Computed values

tetragonal SnPt$_{5}$P in No. 123 by HSEsol -> N(E) within ~0.2 eV of E$_{F}$ 0.278 states/eV per atom
hexagonal Ni$_{3}$ZrSi$_{2}$ in No. 191 by GGA-PBEsol -> N(E) within ~0.2 eV of E$_{F}$ 1.008 states/eV per atom, spin polarisation near the Fermi level -8.57 %, VRH shear modulus G 98.26 GPa, isotropic Young's modulus in the Voigt–Reuss–Hill (VRH) scheme 252.6 GPa, elastic stiffness coefficient c$_{11}$ 302.5 GPa, elastic stiffness coefficient c$_{12}$ 124.0 GPa
orthorhombic AlPt$_{2}$Sr$_{2}$ in No. 71, fixed Sr$_{2}$Pt$_{2}$Sn cell by r²SCAN -> N(E) within ~0.2 eV of E$_{F}$ 0.423 states/eV per atom, unscreened plasma energy averaged over polarisation directions 4.097 eV, bulk resistivity × MFP, directional mean 20.26 10⁻¹⁶ Ω m²
tetragonal SnLaAg in No. 139 by HISS (remark: doubtful: the average over energy may be far from the value at the Fermi level itself, and can even change the other way) -> N(E) within ~0.2 eV of E$_{F}$ 0.807 states/eV per atom
hexagonal Cu$_{2}$Ca$_{2}$AsSb in No. 187 by GGA-PBEsol -> N(E) within ~0.2 eV of E$_{F}$ 0.197 states/eV per atom, VRH shear modulus G 39.92 GPa, isotropic Young's modulus in the Voigt–Reuss–Hill (VRH) scheme 98.99 GPa, elastic stiffness coefficient c$_{11}$ 155.8 GPa, elastic stiffness coefficient c$_{12}$ 55.41 GPa, elastic stiffness coefficient c$_{13}$ 32.69 GPa
hexagonal Zn$_{6}$Ti$_{2}$Sc in No. 191 by TM -> N(E) within ~0.2 eV of E$_{F}$ 0.786 states/eV per atom
rhombohedral Ti$_{2}$GeO in No. 160 by r²SCAN -> N(E) within ~0.2 eV of E$_{F}$ 0.570 states/eV per atom, average Fermi velocity 2.806 10⁵ m/s
rhombohedral GaLa$_{2}$Se in No. 166 by r²SCAN -> N(E) within ~0.2 eV of E$_{F}$ 0.493 states/eV per atom, unscreened plasma energy averaged over polarisation directions 2.919 eV, ω$_{p}$ (basal plane) 3.229 eV, free-carrier plasma energy in the c direction 2.169 eV, bulk resistivity × MFP, directional mean 26.02 10⁻¹⁶ Ω m², basal-plane resistivity scaling figure of merit (ρ$_{0λ}$) 21.30 10⁻¹⁶ Ω m²
tetragonal GaFeCo$_{2}$ in No. 123 by HSE -> N(E) within ~0.2 eV of E$_{F}$ 0.302 states/eV per atom, spin polarisation near the Fermi level -25.84 %, VRH shear modulus G 91.75 GPa, isotropic Young's modulus in the Voigt–Reuss–Hill (VRH) scheme 219.3 GPa, elastic stiffness coefficient c$_{11}$ 269.8 GPa, elastic stiffness coefficient c$_{12}$ 14.22 GPa
SrTiSb in I4/mmm, +1% biaxial strain in the (110) plane, other dimensions held by LDA -> N(E) within ~0.2 eV of E$_{F}$ 1.171 states/eV per atom
cubic InCa$_{3}$O in No. 221 by LAK -> N(E) within ~0.2 eV of E$_{F}$ 0.608 states/eV per atom
AgAl7 in P2/m by HSE -> N(E) within ~0.2 eV of E$_{F}$ 0.302 states/eV per atom
InAl3N2As2 in P3m1 by vdW-DF3-opt1 -> N(E) within ~0.2 eV of E$_{F}$ 0.086 states/eV per atom
trigonal Al$_{2}$Pt$_{2}$YMg in No. 164 by LDA -> N(E) within ~0.2 eV of E$_{F}$ 0.481 states/eV per atom
tetragonal Al$_{2}$ZnRhSr in No. 107 by SCAN -> N(E) within ~0.2 eV of E$_{F}$ 0.508 states/eV per atom
orthorhombic VRuHfN$_{3}$ in No. 44 by r²SCAN (remark: doubtful: a missing or small moment may come from starting with too little spin, or none) -> N(E) within ~0.2 eV of E$_{F}$ 0.429 states/eV per atom
hexagonal Ga$_{3}$Cu$_{2}$La in No. 191, +0.8% biaxial strain parallel to (10$\bar{1}$0) by AM05 -> N(E) within ~0.2 eV of E$_{F}$ 0.292 states/eV per atom, E$_{strained}$ − E$_{unstrained}$ 1.291 meV per atom, average in-plane stress (tensile positive) 1.490 GPa
orthorhombic NbTa$_{2}$Si$_{6}$ in No. 21 by HSE -> N(E) within ~0.2 eV of E$_{F}$ 0.265 states/eV per atom
Heusler AlCo$_{2}$Ta, uniaxially strained by -2.25% along [110] by mBEEF -> N(E) within ~0.2 eV of E$_{F}$ 0.205 states/eV per atom, average Fermi velocity 4.890 10⁵ m/s, spin polarisation near the Fermi level 100 %, largest local spin magnetic moment μ$_{spin}$ 1.142 μB, E$_{strained}$ − E$_{unstrained}$ 6.462 meV per atom, σ (uniaxial, tension positive) -7.228 GPa; vs experimental value: unstrained AlCo2Ta (Fm-3m): ordered moment = 0.75 μB (for Co)
hexagonal ScCaS$_{2}$ in No. 194 by LDA (VWN) -> N(E) within ~0.2 eV of E$_{F}$ 0.440 states/eV per atom
hexagonal MoAs in No. 187, uniaxially strained by -3% along [0001] by GGA-PBEsol -> N(E) within ~0.2 eV of E$_{F}$ 0.509 states/eV per atom, average Fermi velocity 4.971 10⁵ m/s, unscreened plasma energy averaged over polarisation directions 4.914 eV, ω$_{p}$ (basal plane) 4.732 eV, free-carrier plasma energy in the c direction 5.258 eV, bulk resistivity × MFP, directional mean 11.84 10⁻¹⁶ Ω m²
trigonal PdNiMnSe$_{6}$ in No. 149 by LDA (remark: not the ground state) -> N(E) within ~0.2 eV of E$_{F}$ 0.466 states/eV per atom, spin polarisation near the Fermi level -9.62 %, largest local spin magnetic moment μ$_{spin}$ 2.715 μB
orthorhombic TiGe in No. 62 by BLYP -> N(E) within ~0.2 eV of E$_{F}$ 0.346 states/eV per atom
orthorhombic TiVHf$_{2}$N$_{4}$ in No. 25, fixed Hf$_{2}$ZrTiN$_{4}$ cell by optB86b-vdW -> N(E) within ~0.2 eV of E$_{F}$ 0.480 states/eV per atom, spin polarisation near the Fermi level 15.54 %, largest local spin magnetic moment μ$_{spin}$ 1.224 μB